Simulation summary

We ran r²SCAN on CuTaS$_{2}$ (P6$_{3}$mc, #186) and found that its nearest neighbours (Cu–S) is 2.19 Å and its nearest neighbours (Ta–S) is 2.48 Å.
When MgCuAg$_{2}$ (I-4m2, #119) is calculated with r²SCAN, the formation energy is -0.05 eV per atom.
When Cs$_{2}$CeP$_{2}$S$_{7}$ (C2, #5) is calculated with r2SCAN+rVV10 shifted to the HSE06 gap, the refractive index at 589 nm (at 28° from c) is 1.93, the refractive index at 589 nm (along b) is 2.00 and the refractive index at 589 nm (at 17° from a) is 2.03.
In the lab, Sr2YTaO6 (P21/c) shows an optical gap of 4.7 eV (at room temperature, from the onset of optical absorption). When strontium yttrium tantalate (Fm-3m, #225) is calculated with r2SCAN + SOC, the r2SCAN gap with the coupling is 3.98 eV.
We ran r²SCAN on Sr3CaMn2O5S2 (I-4m2) and found that its Neel temperature is 83 K, its mean field temperature is 353 K, its Curie Weiss temperature is -153 K, its magnon bandwidth is 49 meV and its fastest magnon speed is 8.5 km/s.
When LaCuSi$_{3}$ (Cmmm, #65) is calculated with r²SCAN, the states at the Fermi level is 0.22 per eV per atom.
We ran r²SCAN on YRh$_{2}$Al$_{2}$ (P4/nmm, #129) and found that its interband ε2 (0.5 eV) is 69, its interband ε2 (0.75 eV) is 43, its interband ε2 (1 eV) is 39, its interband ε2 (1.25 eV) is 31, its interband ε2 (1.5 eV) is 24 and its interband ε2 (2 eV) is 16.
When C$_{18}$H$_{17}$Cl$_{2}$NO$_{5}$ (P1, #1) is calculated with r2SCAN+rVV10, the electrons per atom (filled shells, C 2p) is 2.7, the band centre from the valence band top (filled shells, C 2p) is -5.09 eV, the electrons per atom (filled shells, H 1s) is 0.7, the band centre from the valence band top (filled shells, H 1s) is -5.70 eV, the electrons per atom (filled shells, O 2p) is 4.4 and the band centre from the valence band top (filled shells, O 2p) is -4.10 eV.